Within hybrid DFT (HSE06), Cd₆S₅Te [R3] (+0.5% uniaxial deformation along [1-100]) is found to have a lattice constant a of 7.377 Å, a lattice constant c of 20.73 Å, a density of 4.926 g/cm³, a mean distance to the nearest neighbour of 2.574 Å, a shortest distance from Cd to its first shell of neighbours of 2.536 Å and a longest distance from Cd to its first shell of neighbours of 2.790 Å.
Within BLYP, Ba₂Cu₂BiAs [P-6m2] is found to have a density of states within about 0.4 eV of the Fermi level of 0.185 states/eV per atom.
Within MACE-MPA-0 (machine-learned potential), RbVBr3 [P63/mmc] (+0.75% uniaxial strain along [1-100]) is found to have a volume of 32.9 Å³/atom. In the lab, unstrained RbVBr3 (P63/mmc) shows a volume of 29.85 Å³/atom (diffraction).
Within DFT (LDA), CaF2-type platinum dialuminide (+2% uniaxial deformation along [111], cell otherwise fixed) is found to have a density of states within about 0.2 eV of the Fermi level of 0.395 states/eV per atom, a mean Fermi velocity of 9.913 10⁵ m/s, an energy relative to the unstrained cell of 4.564 meV/atom and a uniaxial stress, positive in tension of 4.062 GPa.
NiAs-type PtSn was studied in DFT (r2SCAN), where its bulk modulus equals 146 GPa.
Within DFT (r2SCAN), IrAl₂ [Fm-3m] is found to have a volume of 16.7 Å³/atom.
RuFe₂ZnC [P4/mmm] (+3.6% uniaxial deformation along [001], cell otherwise fixed) was studied in DFT-PBEsol, where its mean distance to the nearest neighbour equals 2.073 Å, its shortest distance from C to its first shell of neighbours equals 1.882 Å and its longest distance from C to its first shell of neighbours equals 2.055 Å.
CoNiFe₆ [Cmmm] (strained +4.5% in shear between [010] and [100]) was studied in DFT-PBEsol, where its net moment equals 2.05 μB/atom.
Within DFT (r2SCAN), Ta₂VN₃ [P-6] is found to have a volume of 10.7 Å³/atom.
C₄₆H₄₄N₆S₂ [P-1] was studied in r2SCAN+D3(BJ) (remark: without LO-TO splitting), where its top optical phonon equals 3255 cm-1.
Within DFT (r2SCAN), PtF3 [P321] is found to have a density of states within about 0.4 eV of the Fermi level of 0.367 states/eV per atom.
CdO (cadmium monoxide) [P4₂/mmc] was studied in MS0, where its volume equals 16.4 Å³/atom. In the lab, CdO (Fm-3m) shows a volume of 12.94 Å³/atom (diffraction).
Within DFT (r2SCAN), Mg₆SnSiO₂ [P4/mmm] is found to have a density of states within about 0.2 eV of the Fermi level of 0.060 states/eV per atom, a shear modulus (Hill average) of 61.31 GPa, a Young's modulus (Hill average) of 148.3 GPa, an elastic constant C11 of 168.6 GPa, an elastic constant C12 of 36.37 GPa and an elastic constant C13 of 48.85 GPa.
PbHg3STe3 [Pmm2] was studied in MVS, where its mean electron mass equals 0.26 m_e.
C₁₄H₈Se₂ [P2₁/c] was studied in B3PW91, where its computed band gap equals 3.59 eV.
Within DFT (r2SCAN), Ca8Mg5Zn [Cmmm] (at 4 GPa) is found to have a density of 2.122 g/cm³, a mean distance to the nearest neighbour of 3.164 Å, a shortest distance from Zn to its first shell of neighbours of 3.161 Å, a longest distance from Zn to its first shell of neighbours of 3.162 Å and a change in volume of -12.11 %.
HfIrSi [P-62m] was studied in hybrid DFT (HSE06), where its density of states within about 0.2 eV of the Fermi level equals 0.275 states/eV per atom.
TaRuSi [Pnma] was studied in PET-OMat-S (machine-learned potential), where its bulk modulus equals 227 GPa.
As₄S₃ (tetraarsenic trisulfide) [R-3m] was studied in r2SCAN+D3(BJ), where its volume equals 21.4 Å³/atom. Experiment gives As4S3 (Pnma) a volume of 26.08 Å³/atom (diffraction).
Ti₃Rh₆Fe₂Co [C2/m] was studied in DFT-PBEsol, where its net moment equals 0.37 μB/atom.
Co₄As₄Te₃Se [R3] (fixed Ir₄As₄Te₃Se cell) was studied in hybrid DFT (HSE06) (remark: doubtful), where its mean electron mass equals 1.22 m_e.
Within rVV10, Hf₂VS₂Se₄ [P-3m1] (-1.6% uniaxial deformation along [0001]) is found to have a computed band gap of 0.00 eV.
Sc₅Sb₄Se [I4/m] (-0.75% uniaxial deformation along [100]) was studied in PET-OMAD-S (machine-learned potential), where its energy relative to the unstrained cell equals 0.504 meV/atom and its uniaxial stress, positive in tension equals -0.914 GPa.
Cu₃Ga [Fm-3m] was studied in DFT (LDA), where its energy of formation equals -0.10 eV/atom.